Simulation summary

As measured, CaCuP2O7 (P21/c) has a volume of 11.77 Å³/atom (diffraction). With r²SCAN+U, we obtain for CaCuP2O7 in P21/c a mean atomic volume of 11.8 Å³/atom. Experimentally, PrPt2 (Fd-3m) has a volume of 19.09 Å³/atom (diffraction). With MS2, we obtain for C15 PrPt2 a mean atomic volume of 19.1 Å³/atom. Experimentally, CrS (P63/mmc) has a volume of 14.81 Å³/atom (diffraction). With revTPSS, we obtain for monoclinic CrS a mean atomic volume of 15.1 Å³/atom. In experiments on Ca(OH)2 (P-3m1), the volume is 10.96 Å³/atom (diffraction). Calculations on portlandite Ca(OH)2 with r²SCAN+D3 yield a mean atomic volume of 10.5 Å³/atom. Measurements on Li2MoO4 (R-3) find a volume of 13.49 Å³/atom (150 K, diffraction). With B3LYP, we obtain for Li2MoO4 in R-3 a mean atomic volume of 13.8 Å³/atom. In the lab, SiAs2 (Pa-3) shows a volume of 18.21 Å³/atom (diffraction). With revTPSS, we obtain for pyrite-type SiAs2 in Pa-3 a mean atomic volume of 18.1 Å³/atom. In the lab, Ta (Im-3m) shows a volume of 18.06 Å³/atom (diffraction). With rVV10, we obtain for body-centered cubic Ta a mean atomic volume of 18.6 Å³/atom. Calculations on LiSrAl3N4 in P-1 with MS2 yield a mean atomic volume of 11.4 Å³/atom. Calculations on B2 IrAl in Pm-3m with MACE-MPA-0 (a learned potential that was trained on PBE), at its own relaxed structure and not DFT's yield a mean atomic volume of 13.6 Å³/atom. With r²SCAN+D3, we obtain for D022 VAl3 in I4/mmm a mean atomic volume of 14.2 Å³/atom. When Ag2Nb(S2)(P2S6) (Pnma) is measured, the volume is 20.92 Å³/atom (diffraction). Calculations on Ag2Nb(S2)(P2S6) in Pnma with DFT-PBE yield a mean atomic volume of 22.3 Å³/atom. Measurements on CsCdInTe3 (C2/c) find a volume of 39.58 Å³/atom (293 K, diffraction). Calculations on CsCdInTe3 in C2/c with hybrid DFT (HSE06) (remark: it relaxed far from the starting structure) yield a mean atomic volume of 42.8 Å³/atom.